DFT results

| Crystal | Symmetry | Case | Theory | Remark | Result | expt. |
|---|---|---|---|---|---|---|
| La2Bi | I4/mmm | (001)-plane biaxial strain: +0.75% | DFT-LDA | - | DOS near E_F (about ±0.2 eV) 1.388 states/eV per atom | - |
| ScInAl2N4 | Pm | keeping the ScGaAl2N4 lattice | DFT (PBE) | - | average distance from each atom to its closest neighbor 1.908 Å; ⟨d_NN⟩ (In site, 4-fold coordination) 2.112 Å | - |
| half-Heusler ScAuSn | - | - | DFT (PBEsol) | - | average volume per atom 22 Å^3/atom | volume = 22.04 Å³/atom (diffraction) |
| Ge2Si | C2/m | -0.5% biaxial strain in the (010) plane | HSE06@PBE | - | computed lowest direct bandgap 0.857 eV | - |
| Na6AsBi | P-6m2 | - | PET-MAD-S 1.6 (machine-learned potential) | without LO-TO splitting | highest Γ-point phonon frequency 211 cm⁻¹ | - |
| MnZn | Pm-3m | - | WC | - | average volume per atom 13 Å^3/atom | volume = 14.47 Å³/atom (diffraction) |
| Ga2AlAs3 | P3m1 | (0001)-plane biaxial strain: +2.4% | GW (G₀W₀@PBE) | - | computed lowest direct bandgap 0.681 eV | - |
| WSSe | - | sheet | Stillinger-Weber (force field) | without LO-TO splitting | highest Γ-point phonon frequency 461 cm⁻¹ | - |
| Ca2Ti2MnO8 | C2/m | - | DFT (PBEsol) | - | shortest Ti nearest-neighbour distance 1.897 Å; d_max from Ti to its first coordination shell 2.080 Å | - |
| MgSnO3 | R32 | on the lattice of CdSnO3 | DFT-LDA | - | computed VBM–CBM gap 1.5 eV | MgSnO3 (phase not stated): optical gap = 3.38 eV (film, direct allowed, spray-deposited from 1:1 Mg:Sn solution, annealed at 500 C, Tauc plot) |
| Li2TaNbO6 | P4/m | - | DFT (PBEsol) | - | E_f -2.6 eV per atom | - |
| TiMoGe2Si2 | C2 | - | DFT (PBE) | - | DOS near E_F (about ±0.2 eV) 0.455 states/eV per atom | - |
| GeBi4Te7 | P-3m1 | 2 GPa | DFT-LDA | - | hole eff. mass (directional harmonic avg.) 0.048 m0 | - |
| Al2ZrO5 | Cmcm | (001)-plane biaxial strain: +2% | r2SCAN meta-GGA | - | d_max from Al to its first coordination shell 2.181 Å; strain perpendicular to the (001) plane -2.088 % | - |
| BaCaNb2O6 | P4/mmm | - | WC | - | DOS near E_F (about ±0.2 eV) 0.236 states/eV per atom | - |
| Ba2YTaF12 | C222 | +1% uniaxial strain along [010] | DFT (PBEsol) | - | d_max from Ba to its first coordination shell 3.097 Å; avg. transverse strain ε_T -0.495 % | - |